compound; symmetry; case; functional; remark; result; experiment
bismuth antimonate (BiSbO4); Cmmm, orthorhombic; +1.6% uniaxial strain along [001]; DFT-PBE; without LO-TO splitting; maximum zone-center phonon frequency (no LO-TO splitting) 661 cm-1; unstrained BiSbO4 (C2/c): highest zone-centre phonon = 783 cm⁻¹ (powder, Raman)
Ni2Cu5; C2/m; +3.6% biaxial strain in the (001) plane; EAM (force field); -; volume 12.0 Å3/atom; -
HfZr4AlN6; Pm, monoclinic; -; MACE-MPA-0 (machine-learned potential); -; lowest Γ-point phonon frequency excluding acoustic modes (imaginary reported as negative) 98.79 cm-1; -
BaGdSi4; Immm, orthorhombic; +1% biaxial strain in the (010) plane; SevenNet-0 (machine-learned potential); -; volume 22.7 Å3/atom; -
ordered Cd0.5Zn0.5Ga2O4; F-43m, cubic; -; DFT-PBEsol; -; "Voigt–Reuss–Hill shear modulus 64.48 GPa; VRH Young's modulus 172.6 GPa; C11 229.7 GPa; C12 152.2 GPa; C44 90.66 GPa"; -
fcc cobalt; -; -; DFT-PBEsol; -; "a-axis lattice constant 3.479 angstrom; D_calc 9.294 g/cm³; mean nearest-neighbour distance 2.460 angstrom"; a = 3.54 Å, density = 8.72 g/cm³ (beta, fcc, x-ray)
CaCdPb; P-62m, hexagonal; -; PET-OMat-S (machine-learned potential); -; formation enthalpy -0.40 eV per atom; -
hcp silver; -; -; PET-OMat-S (machine-learned potential); -; "C44 22.31 GPa; ν (Hill average) 0.371; longitudinal sound velocity vl (polycrystalline) 3.452 km/s; transverse sound velocity vt of the polycrystalline aggregate 1.562 km/s; θD^el 200.6 K"; "Ag (Fm-3m): Poisson's ratio = 0.38 (bulk), transverse speed of sound = 1610 m/s (298 K), Debye temperature = 216 K (single crystal, from elastic constants, from literature single-crystal elastic constants); Ag (phase not stated): longitudinal speed of sound = 3.65 km/s (bulk (plate) velocity)"
Fe7Ni; P-6m2, hexagonal; -2% uniaxial strain along [0001]; DFT-PBEsol; -; average lateral strain 0.353 %; -
bismoclite (bismuth chloride oxide); -; -; GW (G₀W₀@PBEsol); -; theoretical minimum direct band gap 3.806 eV; smallest direct gap = 3.5 eV (298 K, optical absorption)
GeSi3; Imm2; -; RPBE; -; theoretical minimum direct band gap 0.679 eV; -
NiAs-type molybdenum mononitride; P63/mmc, hexagonal; -; r2SCAN+SOC; -; volume 10.0 Å3/atom; MoN (P63mc): volume = 10.01 Å³/atom (diffraction)
wurtzite indium antimonide; -; -; AM05; -; B0 41 GPa; InSb (zincblende, F-43m): bulk modulus = 47 GPa
NaFe4V3O12; P-1; -; DFT-r2SCAN; -; total magnetic moment per atom 0.00 Bohr magnetons per atom; -
ScAlAs2; R3m, rhombohedral; -; PET-OMat-S (machine-learned potential); -; "C44 7.31 GPa; ν (Hill average) 0.379; longitudinal sound velocity vl (polycrystalline) 4.693 km/s; transverse sound velocity vt of the polycrystalline aggregate 2.073 km/s; θD^el 234.8 K"; -
Ta2Nb2CN3; I4/mmm, tetragonal; at 2.5 GPa; DFT-r2SCAN; -; volume 10.8 Å3/atom; -
ilmenite (TiFeO3); -; +2.25% shear strain between [1-100] and [0001]; PET-OMat-S (machine-learned potential); -; "strain energy 0.478 meV per atom; τ 0.672 GPa"; -
NiAg3; P4/mmm, tetragonal; -1.5% uniaxial strain along [110]; MACE-MPA-0 (machine-learned potential); -; volume 16.2 Å3/atom; -
1T-hafnium disulfide; P-3m1, trigonal; -; PET-MAD-S 1.6+D3(BJ) (machine-learned potential); -; volume 22.4 Å3/atom; -
NaBaFeF6; P-31c, trigonal; -; DFT-r2SCAN; -; largest local magnetic moment (spin contribution) 4.290 μB; -
TiNb2N3; I4/mmm, tetragonal; +2% uniaxial strain along [110]; DFT-r2SCAN; -; average DOS within approximately ±0.2 eV of the Fermi level 0.468 states/eV per atom; -
Mo2Re2S5Se3; Pm; +1.6% uniaxial strain along [010]; PBE+D3(BJ); -; "a-axis lattice constant 5.506 angstrom; lattice parameter b 3.202 angstrom; c 12.27 angstrom; D_calc 7.381 g/cm³; mean nearest-neighbour distance 2.422 angstrom; distance from molybdenum to the closest atom in its first coordination shell 2.384 angstrom"; -
Ag5CrNi4O10; P-1, triclinic; -; PBE+U; -; largest local magnetic moment (spin contribution) 3.040 μB; -
manganese (Mn); Im-3m, cubic; -; PET-OMat-S (machine-learned potential); not the ground state; "C11 108.6 GPa; C12 114.0 GPa; C44 109.9 GPa"; -